Computed values

## Ba3NiO4 (space group R-3c), -2.4% uniaxial strain along [11-20]
HSEsol results
net magnetization: 0.25 μB per atom

## Rb2TlAsO4 (space group Imm2)
DFT (PBEsol) results
G_VRH: 13.34 GPa
Hill Young's modulus EH: 34.34 GPa
Poisson's ratio (Hill): 0.287
longitudinal wave velocity of the polycrystalline aggregate: 2.898 km/s
transverse acoustic velocity vT in polycrystalline form: 1.584 km/s

## orthorhombic RuPdInGa (space group Pmmm, No. 47)
DFT (PBEsol) results
bulk resistivity at room temperature: 17.7 μΩ cm

## tetragonal Ca4O3S (space group I-42m, No. 121), pressurized to 12 GPa
BEEF-vdW results
volume: 15.9 Å³ per atom

## trigonal ZrPt3S8 (space group P-3m1, No. 164)
rVV10 results
calculated lowest direct bandgap: 0.845 eV

## orthorhombic Li2SnGeSe2S2 (space group Fmm2, No. 42)
HSE06 hybrid DFT results
calculated bandgap: 2.13 eV

## NiAs-type BaO (space group P6_3/mmc, No. 194), ε_[1-100] = -2.4%, uniaxial
HSE06 hybrid DFT results
volume: 20.2 Å³ per atom

## hexagonal SrCu2Ga3 (space group P6/mmm, No. 191)
PET-OMat-S (machine-learned potential) results
lowest optical phonon frequency at Γ (imaginary shown as negative): 69.28 cm⁻¹

## monoclinic Pt2AgAu (space group P2/m, No. 10)
HISS results
N(E) within ~0.2 eV of EF: 0.316 states/eV per atom
⟨vF⟩: 9.367 10⁵ m/s

## orthorhombic NbMoB2 (space group Pmc2_1, No. 26)
DFT (PBEsol) results
volume: 10.7 Å³ per atom

## Au (space group Fm-3m), -1.5% biaxial strain in the (111) plane
r2SCAN meta-GGA results
remark: doubtful: the k-mesh, or the interpolation on it, may be too coarse
volume: 17.4 Å³ per atom
observed: unstrained Au (Fm-3m): volume 16.88 Å³/atom (293 K, diffraction)

## TiIr7 (space group Fm-3m)
r2SCAN meta-GGA results
bulk resistivity at room temperature: 9.2 μΩ cm

## triclinic CsSnS3 (space group P-1, No. 2)
DFT (PBEsol) results
unit-cell edge length a: 6.745 Å
cell parameter along the b axis: 7.441 Å
unit cell dimension c: 7.632 Å
crystallographic density Dx: 3.705 g/cm^3
average nearest-neighbor distance ⟨dNN⟩: 2.569 Å
mean S NN distance: 2.316 Å
observed: density 3.78 g/cm³ (triclinic, single crystal, calculated from X-ray cell)

## tetragonal ScRuCo2C (space group P4/mmm, No. 123), (001)-plane biaxial strain: +1%
r2SCAN meta-GGA results
strain perpendicular to the (001) plane: -0.408 %

## monoclinic CsGeF3 (space group P2_1/m, No. 11)
DFT (PBEsol) results
bulk elastic modulus: 14 GPa

## hexagonal TlGaSSe (space group P6_3mc, No. 186), (0001)-plane biaxial strain: +3.6%
SCAN+rVV10 results
volume: 26.8 Å³ per atom

## trigonal LiYSe2 (space group P-3m1, No. 164)
r2SCAN meta-GGA results
volume: 23.3 Å³ per atom

## cubic TiPd7 (space group Fm-3m, No. 225), (001)-plane biaxial strain: +1.5%
PET-OMat-S (machine-learned potential) results
remark: without LO-TO splitting
highest-frequency Γ mode without LO–TO splitting: 218 cm⁻¹

## monoclinic VB2F8 (space group C2/m, No. 12)
rVV10 results
net magnetization: 0.27 μB per atom

## rhombohedral Ge7Si3 (space group R3m, No. 160), (11-20)-plane biaxial strain: +2.4%
MACE-MPA-0 (machine-learned potential) results
lowest optical phonon frequency at Γ (imaginary shown as negative): 50.62 cm⁻¹

## chalcopyrite AgGaS2 (space group I-42d, No. 122), ε_[001] = +1.5%, uniaxial
N12 results
volume: 21.1 Å³ per atom
observed: unstrained AgGaS2 (I-42d): volume 21.30 Å³/atom (diffraction)

## rhombohedral MgGe2Zn2O5 (space group R3m, No. 160)
DFT (PBEsol) results
effective mass of electrons: 0.88 mₑ

## rhombohedral BaTiO3 (space group R3m), +2.4% biaxial strain in the (0001) plane
HSE06+BSE results
binding energy of the lowest zero-momentum exciton: 0.754 eV
lowest bright exciton energy: 3.853 eV
refractive index at 589 nm including excitonic effects: 2.340
observed: unstrained BaTiO3 (P4mm): refractive index 2.365 (at 546 nm)

## orthorhombic B4PAs2Sb (space group Pmm2, No. 25)
DFT (PBEsol) results
G_VRH: 121.3 GPa
Hill Young's modulus EH: 280.4 GPa
Poisson's ratio (Hill): 0.155
Vickers hardness HV from an empirical formula: 18.32 GPa
longitudinal wave velocity of the polycrystalline aggregate: 7.614 km/s